How well do first-principles methods describe Li2PtF6 (P42/mnm)?

### Lattice constant a
| source | value | notes |
|---|---|---|
| DFT-r2SCAN | 4.624 Å | calculated |
| DFT-PBEsol | 4.636 Å | calculated |
| experiment | 4.643 Å | 150 K, diffraction |

### Lattice constant c
| source | value | notes |
|---|---|---|
| DFT-PBEsol | 9.166 Å | calculated |
| DFT-r2SCAN | 9.117 Å | calculated |
| experiment | 9.123 Å | 150 K, diffraction |
| experiment | 9.14 Å | trirutile |

### Volume
| source | value | notes |
|---|---|---|
| DFT-PBE | 11.61 Å³/atom | calculated |
| PET-OMAD-S (machine-learned potential) | 10.98 Å³/atom | calculated |
| DFT (LDA) | 10.23 Å³/atom | calculated |
| the RPA on the volume (on PBEsol's orbitals) | 10.92 Å³/atom | calculated |
| DFT-PBEsol | 10.94 Å³/atom | calculated |
| DFT-r2SCAN | 10.83 Å³/atom | calculated |
| PET-MAD-S 1.6 (machine-learned potential) | 10.86 Å³/atom | calculated |
| r2SCAN+rVV10 | 10.61 Å³/atom | calculated |
| experiment | 10.93 Å³/atom | 150 K, diffraction |